Simulation summary

crystal	space group	system	functional	remark	result	measured
TiRhCoAl	P4mm	-	optB88-vdW	-	density of states within about 0.2 eV of the Fermi level 0.643 states/eV per atom; mean Fermi velocity 2.610 10⁵ m/s	-
ordered W₀.₅Mo₀.₅O₃	No. 6	-	PBE	doubtful	mean electron effective mass 0.84 electron masses	-
WMoSe4	Pmmn	sheet, 1 layer	HSE06@PBE	-	calculated band gap 2.01 eV	Mo0.5W0.5Se2 (monolayer, P63/mmc): optical gap = 1.57 eV (monolayer, 300 K, photoluminescence)
WMo2	-	(001) film, about 13 Å thick ({110} on the underlying cubic axes), with Ru for the outermost Mo	LDA	-	work function 5.03 eV	-
β-sodium disulfide	-	(11-20) surface, 11.1 Å thin film	PW91	-	calculated smallest direct gap 1.306 eV	-
monoclinic cobalt monogermanide	No. 12	(100) surface, 11.4 Å thin film	LDA	doubtful: it includes the strain energy of another functional's geometry	surface energy 2.17 J/m²	-
cesium silver bismuth bromide	No. 123	-	PBEsol	-	lattice constant a 5.613 Å; lattice constant c 11.40 Å; density 4.910 g/cm³; mean distance to the nearest neighbour 2.978 Å; mean distance from Cs to its 17 nearest neighbours 4.190 Å	-
4H-silicon carbide	-	-	HSE06@PBE	-	calculated band gap 3.16 eV	band gap = 3.1 eV (4H, 298 K)